{"compound": "orthorhombic Ti3Ru3IrPt2Sn3", "space_group": "Imm2", "system": "ε_[100] = +0.75%, uniaxial", "method": "r²SCAN", "strain energy [meV per atom]": 0.442, "uniaxial tensile stress (negative in compression) [GPa]": 1.234}
{"compound": "rhombohedral CsIn4I5", "space_group": "R-3m", "method": "r²SCAN", "E_f [eV atom⁻¹]": -0.9}
{"compound": "rhombohedral Ge", "space_group": "R-3m", "method": "GFN1-xTB (tight binding)", "average volume per atom [A^3/atom]": 20, "measured": "Ge (Fd-3m): volume = 22.63 Å³/atom (diffraction)"}
{"compound": "trigonal Fe2Mn", "space_group": "P-3m1", "method": "RPA@PBEsol", "remark": "doubtful: it includes the strain energy of another functional's geometry", "E_f [eV atom⁻¹]": 0.1}
{"compound": "monoclinic As4Te5", "space_group": "P21/m", "system": "under an applied pressure of 0.5 GPa", "method": "HSE06+D3", "calculated band gap [eV]": 1.2}
{"compound": "tetragonal SrLa3Mg4", "space_group": "P4/mmm", "method": "PBEsol+U", "average volume per atom [A^3/atom]": 31}
{"compound": "orthorhombic BeZn2SSe2", "space_group": "Imm2", "method": "r²SCAN", "m_e* [m₀]": 0.20}
{"compound": "orthorhombic TlPbI3", "space_group": "Cmcm", "method": "r²SCAN", "remark": "doubtful", "hole eff. mass (directional harmonic avg.) [m₀]": 0.759}
{"compound": "triclinic C10H8ClNO2S", "space_group": "P-1", "method": "SevenNet-0+D3(BJ) (machine-learned potential)", "VRH shear modulus G [GPa]": 4.22, "Hill-averaged Young's modulus [GPa]": 11.05, "Poisson's ratio ν_H in the Hill approximation": 0.311}
{"compound": "trigonal SnGeSSe3", "space_group": "P3m1", "system": "biaxially strained by +2.4% in the (0001) plane", "method": "BEEF-vdW", "average volume per atom [A^3/atom]": 27}
{"compound": "monoclinic La5Sn4", "space_group": "C2/m", "method": "r²SCAN", "E_f [eV atom⁻¹]": -0.9}
{"compound": "Cd3MgSe4", "space_group": "R3m", "method": "PET-MAD-S 1.6 (machine-learned potential)", "VRH shear modulus G [GPa]": 16.27, "Hill-averaged Young's modulus [GPa]": 43.90, "C11 [GPa]": 74.78, "C12 [GPa]": 37.99, "C13 [GPa]": 32.55, "C33 [GPa]": 80.36}
{"compound": "tetragonal LiLa2AgO2Te2", "space_group": "P-4m2", "method": "DSH", "calculated band gap [eV]": 2.9}
{"compound": "rhombohedral SrRuCuZn", "space_group": "R3m", "method": "vdW-DF-cx", "remark": "doubtful: it includes the strain energy of another functional's geometry", "E_f [eV atom⁻¹]": 0.1}
{"compound": "cubic Ti6RhPd", "space_group": "Pm-3", "method": "MACE-MPA-0 (machine-learned potential)", "B_0 [GPa]": 144}
{"compound": "Hf3Ga2", "space_group": "P4/mbm", "method": "r²SCAN", "average volume per atom [A^3/atom]": 19}